Simulation summary

PBE+SOC run on CdTi2 (#139) finished: density of states N(E) averaged over approximately E_F ± 0.2 eV = 0.631 states/eV per atom, avg. Fermi velocity v_F = 2.843 10⁵ m/s
PBE run on CdGeSr (#187) finished: density of states N(E) averaged over approximately E_F ± 0.2 eV = 0.445 states/eV per atom, avg. Fermi velocity v_F = 4.126 10⁵ m/s
optB88-vdW run on C15 HfW2 (Fd-3m), -1% uniaxial strain along [111] finished: density of states N(E) averaged over approximately E_F ± 0.2 eV = 0.430 states/eV per atom
PBEsol run on beta-AlLi, under 20 GPa (remark: doubtful) finished: density of states N(E) averaged over approximately E_F ± 0.2 eV = 0.158 states/eV per atom
PW91 run on fluorite-type H2Lu finished: density of states N(E) averaged over approximately E_F ± 0.2 eV = 0.193 states/eV per atom, avg. Fermi velocity v_F = 7.165 10⁵ m/s, Drude plasma energy ħω_p averaged over directions = 5.123 eV, ρ × λ (directional average) = 13.74 10⁻¹⁶ Ω m²
PBE run on hexagonal B2Re finished: density of states N(E) averaged over approximately E_F ± 0.2 eV = 0.218 states/eV per atom
AM05 run on N4Nb3Ta (#187) finished: density of states N(E) averaged over approximately E_F ± 0.2 eV = 0.193 states/eV per atom
PBEsol run on Ge2SiC (P-4m2), -3% uniaxial strain along [001] finished: density of states N(E) averaged over approximately E_F ± 0.2 eV = 0.060 states/eV per atom, polycrystalline shear modulus in the Voigt-Reuss-Hill approximation = 74.72 GPa, Young's modulus E in the Hill approximation = 185.1 GPa, elastic tensor component C11 = 203.8 GPa, elastic tensor component C12 = 59.42 GPa, elastic tensor component C13 = 83.87 GPa
PBE+SOC run on AuTa (#123), using the AuCu cell parameters finished: density of states N(E) averaged over approximately E_F ± 0.2 eV = 0.586 states/eV per atom, avg. Fermi velocity v_F = 6.617 10⁵ m/s
PBEsol run on TiCd (P4/nmm), +3% biaxial strain in the (001) plane, other dimensions held finished: density of states N(E) averaged over approximately E_F ± 0.2 eV = 0.705 states/eV per atom, avg. Fermi velocity v_F = 3.138 10⁵ m/s, Drude plasma energy ħω_p averaged over directions = 3.964 eV, intraband plasma frequency ω_p (E ∥ ab) = 4.085 eV, Drude ħω_p (c-axis component) = 3.710 eV, ρ × λ (directional average) = 15.40 10⁻¹⁶ Ω m²
RPBE run on B2 CdSr, shear strain of +3.38% between the [001] and [110] directions finished: density of states N(E) averaged over approximately E_F ± 0.2 eV = 0.671 states/eV per atom, avg. Fermi velocity v_F = 5.995 10⁵ m/s, strain-induced change in total energy = 2.330 meV per atom, shear stress τ = 0.703 GPa
PBE+D3(BJ) run on Ca2N (#166), (0001)-plane biaxial strain: +1.5% finished: density of states N(E) averaged over approximately E_F ± 0.2 eV = 0.311 states/eV per atom, avg. Fermi velocity v_F = 4.479 10⁵ m/s
vdW-DF2 run on GaLi (#227) (remark: doubtful) finished: density of states N(E) averaged over approximately E_F ± 0.2 eV = 0.171 states/eV per atom
r2SCAN+SOC run on LaPd2 (#191), using the LaCu2 cell parameters finished: density of states N(E) averaged over approximately E_F ± 0.2 eV = 0.637 states/eV per atom, avg. Fermi velocity v_F = 4.053 10⁵ m/s
PBEsol run on IrRuSi2 (#123), using the RuCoSi2 cell parameters finished: density of states N(E) averaged over approximately E_F ± 0.2 eV = 0.619 states/eV per atom, avg. Fermi velocity v_F = 3.669 10⁵ m/s
PBE run on fcc Pd, +2.4% uniaxial strain parallel to [001] finished: density of states N(E) averaged over approximately E_F ± 0.2 eV = 2.249 states/eV per atom, avg. Fermi velocity v_F = 2.768 10⁵ m/s, Drude plasma energy ħω_p averaged over directions = 6.970 eV, intraband plasma frequency ω_p (E ∥ ab) = 6.977 eV, Drude ħω_p (c-axis component) = 6.955 eV, ρ × λ (directional average) = 4.293 10⁻¹⁶ Ω m²; vs expt.: unstrained Pd (Fm-3m): plasma energy = 6.5 eV (crystalline, Drude range up to 0.16 eV, damping 0.16 eV, optical), plasma energy = 5.5 eV, plasma energy = 5.46 eV (Drude fit by eye to infrared optical constants)